KSbO3-type Bi3Ru3O11 was studied in r2SCAN, where its mean atomic volume equals 12 Å^3/atom. In the lab, it shows a volume of 11.84 Å³/atom (diffraction).
Cu2HgGeSeS3 (Cm) was studied in HSE06, where its mean atomic volume equals 21 Å^3/atom.
tau-Co20Al3B6 was studied in r2SCAN, where its mean atomic volume equals 10 Å^3/atom.
Zr6ON (R32) was studied in r2SCAN, where its mean atomic volume equals 18 Å^3/atom.
Pd7Ge (Fm-3m) was studied in r2SCAN, where its mean atomic volume equals 15 Å^3/atom.
Cu2CdSnSeS3 (Cm) was studied in r2SCAN, where its mean atomic volume equals 22 Å^3/atom.
Within r2SCAN+rVV10, Li4Mg3Bi (Im-3m) is found to have a mean atomic volume of 20 Å^3/atom.
Within r2SCAN, ZnSnSbP (Cc) is found to have a mean atomic volume of 27 Å^3/atom.
Within r2SCAN, VW (Pm-3m) is found to have a mean atomic volume of 14 Å^3/atom.
YPd2Ge (Pnma) was studied in r2SCAN, where its mean atomic volume equals 18 Å^3/atom.
Ta2Ni3Si (P63/mmc) was studied in r2SCAN, where its mean atomic volume equals 13 Å^3/atom.
TaTeS (P21/m) was studied in r2SCAN+rVV10, where its mean atomic volume equals 23 Å^3/atom.